[PET-OMat-S (machine-learned potential)] Fe4CdB4Pb in Cmmm, at 16 GPa: mean atomic volume = 10 Å3/atom
[PBEsol] RuRhCo2 in P3m1, biaxially strained by +0.75% in the (0001) plane: mean atomic volume = 12 Å3/atom
[PET-OMAD-S (machine-learned potential)] AuSn3 in Pm-3m: mean atomic volume = 24 Å3/atom
[LDA] rutile TiO2 in P42/mnm: mean atomic volume = 10 Å3/atom [measured: volume = 10.39 Å³/atom (300 K, diffraction)]